Calculated properties

At the r2SCAN meta-GGA level, Nb2C (space group Pnma) shows an atomic volume of 14 Å³/atom.

At the PET-OMATPES (a learned potential that was trained on r²SCAN), at its own relaxed structure and not DFT's level, geikielite (TiMgO3) shows an atomic volume of 10 Å³/atom. Experiment gives it a volume of 10.25 Å³/atom (diffraction).

At the PET-OMat (a learned potential that was trained on PBE), at its own relaxed structure and not DFT's level, Nb5Ge3 (space group I4/mcm, no. 140) shows an atomic volume of 17 Å³/atom.

According to HSE06 hybrid DFT, B27 FeB has an atomic volume of 9 Å³/atom. Experiment gives FeB (Pnma) a volume of 8.23 Å³/atom (300 K, diffraction).

At the AM05 level, Cu3SbSe4 (space group I-42m, no. 121) shows an atomic volume of 22 Å³/atom. Measurements on it find a volume of 22.59 Å³/atom (diffraction).

At the HSEsol level, cyclohexasulfur (S) shows an atomic volume of 24 Å³/atom. In experiments on S (R-3), the volume is 24.10 Å³/atom (diffraction).

According to DFT (PBE), VGdO4 (space group I4_1/amd, no. 141) has an atomic volume of 14 Å³/atom. When it is measured, the volume is 13.63 Å³/atom (diffraction).

According to BEEF-vdW, LiNO3 (space group R-3c, no. 167) has an atomic volume of 10 Å³/atom.

At the B3LYP level, PrLuSe3 (space group Cmcm) shows an atomic volume of 28 Å³/atom. Experiment gives PrLuSe3 (Cmcm) a volume of 25.67 Å³/atom (193 K, diffraction).

At the BEEF-vdW level, fluorite CdF2 (space group Fm-3m) shows an atomic volume of 14 Å³/atom. Measurements on it find a volume of 13.03 Å³/atom (diffraction).

According to r²SCAN+D4, delafossite CuLaO2 (space group R-3m, no. 166) has an atomic volume of 18 Å³/atom. When it is measured, the volume is 18.10 Å³/atom (diffraction).

According to MS2, half-Heusler NiYSb has an atomic volume of 21 Å³/atom. Measurements on it find a volume of 20.96 Å³/atom (diffraction).

At the BLYP level, Pb2Nb2O15Se4 (space group C2/c, no. 15) shows an atomic volume of 17 Å³/atom. As measured, it has a volume of 15.45 Å³/atom (293 K, diffraction).

At the r²SCAN+rVV10 level, B3 BeS shows an atomic volume of 14 Å³/atom.

According to DFT (PBE), D024 HfPd3 (space group P63/mmc) has an atomic volume of 16 Å³/atom. Experiment gives HfPd3 (P63/mmc) a volume of 15.57 Å³/atom (diffraction).

At the DFT-LDA level, CuLaOSe (space group P4/nmm, no. 129) shows an atomic volume of 17 Å³/atom. Experiment gives it a volume of 18.19 Å³/atom (diffraction).

According to PET-OMat (a learned potential that was trained on PBE), at its own relaxed structure and not DFT's, Co3V (space group P6_3/mmc, no. 194) has an atomic volume of 11 Å³/atom. Experimentally, Co3V (P6/mmm) has a volume of 11.21 Å³/atom (diffraction).

At the DFT (PBE) level, hcp Tl shows an atomic volume of 31 Å³/atom. Experiment gives it a volume of 28.57 Å³/atom (297 K, diffraction).

At the DFT (PBEsol) level, chalcostibite CuSbS2 shows an atomic volume of 20 Å³/atom. As measured, it has a volume of 20.70 Å³/atom (diffraction).

At the B3LYP level, beta-GaS (remark: it relaxed far from the starting structure) shows an atomic volume of 33 Å³/atom. As measured, it has a volume of 21.57 Å³/atom (diffraction).

At the HSE06+D3 level, AlOCl (space group Pmmn, no. 59) shows an atomic volume of 14 Å³/atom. Experiment gives AlOCl (Pmmn) a volume of 16.71 Å³/atom (diffraction).

At the SCAN level, CsCl-type ZnTm shows an atomic volume of 21 Å³/atom. Measurements on ZnTm (Pm-3m) find a volume of 21.70 Å³/atom (diffraction).

At the HSEsol level, monoclinic WMgO4 shows an atomic volume of 11 Å³/atom. As measured, it has a volume of 10.98 Å³/atom (diffraction).

At the MS2 level, Pb7O7BBr3 (space group C2/c, no. 15) shows an atomic volume of 21 Å³/atom. In the lab, it shows a volume of 21.17 Å³/atom (293 K, diffraction).

According to AM05, Tl6SI4 (space group P4/mnc) has an atomic volume of 39 Å³/atom. In the lab, it shows a volume of 36.69 Å³/atom (293 K, diffraction).

According to PBE+D3, Hf3Si2 (space group P4/mbm, no. 127) has an atomic volume of 18 Å³/atom.

According to r²SCAN+rVV10, double perovskite WNiBa2O6 has an atomic volume of 13 Å³/atom. In the lab, it shows a volume of 13.12 Å³/atom (diffraction).

According to optB86b-vdW, L12 LaPd3 (space group Pm-3m) has an atomic volume of 18 Å³/atom. When LaPd3 (Pm-3m) is measured, the volume is 18.85 Å³/atom (diffraction).

According to optB86b-vdW, FeB-type TiSi has an atomic volume of 15 Å³/atom.

At the r2SCAN meta-GGA level, ilmenite TiNiO3 shows an atomic volume of 10 Å³/atom. Experimentally, it has a volume of 10.08 Å³/atom (diffraction).

At the HSE06 hybrid DFT level, RbSn2Br5 (space group I4/mcm) shows an atomic volume of 35 Å³/atom.

At the PET-OMATPES (a learned potential that was trained on r²SCAN), at its own relaxed structure and not DFT's level, zincblende ZnS (space group F-43m, no. 216) shows an atomic volume of 20 Å³/atom. Experimentally, ZnS (F-43m) has a volume of 19.09 Å³/atom (diffraction).